Computed values

[DFT (PBEsol)] TiNbO4 (P-4m2): net spin moment = 0.00 μB/atom
[WC] Co1 Fe1 Ni1 (#10), +0.8% uniaxial strain along [001]: net spin moment = 1.63 μB/atom; vs experiment: unstrained Fe0.3333Co0.3333Ni0.3333 (alloy, Fm-3m): saturation moment per atom 1.7 μB (5 K, SQUID magnetometry)
[DFT (PBE)] FeCoMnNi (P4mm): net spin moment = 2.18 μB/atom; vs experiment: FeCoMnNi (fcc, Fm-3m): saturation moment per atom 0.19 μB (as-cast, not at 0 K)
[DFT (PBE)] Cr3Fe3Sn2 (Amm2): net spin moment = 0.86 μB/atom
[DFT (PBE)] Ni3 Pt2 (#139): net spin moment = 0.52 μB/atom
[optB88-vdW] stannite Cu2CoSiS4, +1.6% biaxial strain in the (001) plane, other dimensions held: net spin moment = 0.00 μB/atom
[hybrid DFT (HSE06)] RbNiCl3 (P63/mmc), -2% biaxial strain in the (0001) plane: net spin moment = 0.40 μB/atom
[DFT (PBE)] As1 Co1 P3 (#15): net spin moment = 0.00 μB/atom
[DFT (PBE)] Nd2PdO4 (I4/mmm), on the lattice of Nd2CuO4: net spin moment = 0.85 μB/atom
[RPBE] Ca1 Mn1 O6 Sr1 Ti1 (#47), +0.75% biaxial strain in the (001) plane: net spin moment = 0.30 μB/atom
[PBE+U] Ni1 O9 Pb3 Ta2 (#8): net spin moment = 0.13 μB/atom
[DFT (PBEsol)] Co1 O4 Sb1 (#119) (remark: doubtful): net spin moment = 0.17 μB/atom